{"compound": "hexagonal In2GaAlO6", "space_group": "P-6m2, no. 187", "method": "DFT-HSE06", "theoretical band gap [eV]": 3.22}
{"compound": "rhombohedral ZnSiN2", "space_group": "R3m, no. 160", "system": "(0001) biaxial strain, ε = -2.4%", "method": "HSE06@PBE", "theoretical band gap [eV]": 2.30}
{"compound": "BaSrZrHfO6", "space_group": "Pmmm", "system": "at 2.5 GPa", "method": "DFT (LDA)", "theoretical band gap [eV]": 3.44}
{"compound": "tetragonal Pb2ZnO3", "space_group": "P4mm, no. 99", "method": "HSE06@PBE", "theoretical band gap [eV]": 2.49}
{"compound": "monoclinic ZrWO5", "space_group": "Pm, no. 6", "method": "HSE06@PBE", "theoretical band gap [eV]": 2.44}
{"compound": "CaMg2N2", "space_group": "P-3m1", "method": "HSE06@PBE", "theoretical band gap [eV]": 3.27, "measured": "band gap 3.2 eV (trigonal P-3m1, powder, 300 K, diffuse reflectance)"}
{"compound": "monoclinic BaLuAl4Ge4", "space_group": "P2/m, no. 10", "method": "PW91", "theoretical band gap [eV]": 0.00}
{"compound": "tetragonal HfSnO4", "space_group": "I4_1/a, no. 88", "system": "under 8 GPa", "method": "HSE06@PBE", "theoretical band gap [eV]": 5.12}
{"compound": "trigonal SnSi3O8", "space_group": "P3m1, no. 156", "method": "DFT-PBEsol", "theoretical band gap [eV]": 2.80}
{"compound": "hexagonal Mn6GaBi", "space_group": "P-6m2, no. 187", "method": "DFT-PBEsol", "theoretical band gap [eV]": 0.00}
{"compound": "rhombohedral RhCo4", "space_group": "R-3m, no. 166", "system": "+1.5% [0001] uniaxial strain, lateral dimensions fixed", "method": "DFT-PBEsol", "theoretical band gap [eV]": 0.00}
{"compound": "alpha-Cd3TeO6", "system": "(001) biaxial strain, ε = -1%", "method": "HSE06@PBE", "theoretical band gap [eV]": 2.25}
{"compound": "GaS", "system": "two-dimensional (2D) nanosheet", "method": "DFT-HSE06", "theoretical band gap [eV]": 3.39}
{"compound": "orthorhombic Ta2O5", "space_group": "Pbam, no. 55", "method": "PBE0@PBE", "theoretical band gap [eV]": 5.55, "measured": "Ta2O5 (Amm2): band gap 4.0 eV (powder, diffuse reflectance)"}
{"compound": "rock-salt LiI", "method": "DFT (LDA)", "theoretical band gap [eV]": 4.28, "measured": "band gap 6.0 eV"}
{"compound": "orthorhombic KLaHf2O6", "space_group": "Pmm2, no. 25", "method": "DFT-PBEsol", "theoretical band gap [eV]": 3.51}